{"formula": "orthorhombic Ta3FePt", "sg": "Cmme, orthorhombic", "xc": "HSE06", "theoretical energy band gap [eV]": 0.0}
{"formula": "rhombohedral CsRb3Gd4O8", "sg": "R-3m, rhombohedral", "xc": "HSE06", "θD from elastic constants [K]": 330.5}
{"formula": "monoclinic C2H9N11O8", "sg": "C2/c, monoclinic", "case": "at p = 1.5 GPa", "xc": "DD-r2SCANH", "theoretical energy band gap [eV]": 6.1}
{"formula": "infinite-layer LaNiO2", "xc": "MACE-MPA-0 (machine-learned potential)", "atomic volume [A^3/atom]": 13}
{"formula": "triclinic Ta4Nb7", "sg": "P-1, triclinic", "xc": "PBEsol", "enthalpy of formation [eV per atom]": 0.0}
{"formula": "Hg3AsI3", "sg": "Pm", "xc": "PET-OMAD-S (machine-learned potential)", "bulk modulus B0 [GPa]": 14}
{"formula": "hexagonal NbS2", "sg": "P63/mmc, hexagonal", "case": "initialized in the P63/mmc phase", "xc": "rVV10", "bulk modulus B0 [GPa]": 51, "lab value": "NbS2 (3-layer polytype, R3m): bulk modulus 57 GPa (powder X-ray diffraction in a diamond anvil cell to 14 GPa)"}
{"formula": "tetragonal Ti2SiPTe2", "sg": "P-4m2, tetragonal", "xc": "rVV10", "lowest optical-branch frequency at the BZ center (negative for an imaginary mode) [cm-1]": 66.78}
{"formula": "Zr3PtPdNiAl3", "sg": "P-6", "xc": "LDA", "DOS near EF (about ±0.4 eV) [states/eV per atom]": 0.512}
{"formula": "tetragonal MnFe2Pt9", "sg": "P4/mmm, tetragonal", "xc": "PBEsol+DMFT", "remark": "not the ground state", "largest paramagnetic-state d-shell local moment at long times [μ_B]": 4.034, "largest unscreened (instantaneous) d-shell local moment [μ_B]": 4.131}
{"formula": "tetragonal La3SnN2", "sg": "I4/mmm, tetragonal", "xc": "HSE12", "theoretical energy band gap [eV]": 0.0}
{"formula": "Mn2Fe3Pt5", "sg": "P4/mmm", "xc": "PBEsol", "remark": "not the ground state", "elastic constant C13 [GPa]": 168.3, "elastic constant C33 [GPa]": 312.2, "elastic constant C44 [GPa]": 115.3, "max. atomic spin moment ms [μ_B]": 3.632, "ν (Hill average)": 0.303, "vL (polycrystal) [km s⁻¹]": 4.702}
{"formula": "orthorhombic V6MoMn", "sg": "Cmmm, orthorhombic", "xc": "PBEsol", "DOS near EF (about ±0.2 eV) [states/eV per atom]": 1.066}
{"formula": "tetragonal Fe4NiAl5", "sg": "P4/mmm, tetragonal", "xc": "WC", "remark": "doubtful: it includes the strain energy of another functional's geometry", "enthalpy of formation [eV per atom]": -0.4}
{"formula": "tetragonal Pt3Ag5", "sg": "P4/mmm, tetragonal", "xc": "WC", "remark": "doubtful: it includes the strain energy of another functional's geometry", "energy relative to the R-3m phase [meV/atom]": 24.25}
{"formula": "orthorhombic Cu2HgSiS2Se2", "sg": "Fmm2, orthorhombic", "xc": "r2SCAN", "enthalpy of formation [eV per atom]": -0.4}
{"formula": "orthorhombic Cr4Fe2AlGa", "sg": "Pmmn, orthorhombic", "case": "-1% (010) biaxial strain", "xc": "PET-OMAD-S (machine-learned potential)", "strain energy per atom [meV/atom]": 3.126, "mean biaxial stress (tension positive) [GPa]": -4.549}
{"formula": "trigonal Li9Mg2CdO3", "sg": "P-3m1, trigonal", "xc": "PBEsol", "DOS near EF (about ±0.4 eV) [states/eV per atom]": 0.389}
{"formula": "rhombohedral TaTiSi2", "sg": "R-3m, rhombohedral", "case": "at the lattice parameters of TaMoSi2", "xc": "r2SCAN", "mean distance to the closest neighbouring atom [angstrom]": 2.521, "mean Ti-site bond distance (CN = 6) [angstrom]": 2.512}
{"formula": "cubic La3Cu3Sb4", "sg": "I-43d, cubic", "case": "+0.75% (110) biaxial strain", "xc": "LDA", "theoretical energy band gap [eV]": 0.2}
{"formula": "monoclinic Mn2FeF9", "sg": "C2/c, monoclinic", "xc": "r2SCAN", "magnetic moment [μB per atom]": 1.1}
{"formula": "In4GeO3", "sg": "I4/mmm", "xc": "r2SCAN", "enthalpy of formation [eV per atom]": -0.7}
{"formula": "trigonal CoNiCu", "sg": "P3m1, trigonal", "case": "at p = 12 GPa", "xc": "rSCAN", "atomic volume [A^3/atom]": 10}
{"formula": "Cu2MoO4", "sg": "Fd-3m", "xc": "MGGAC", "theoretical energy band gap [eV]": 1.3}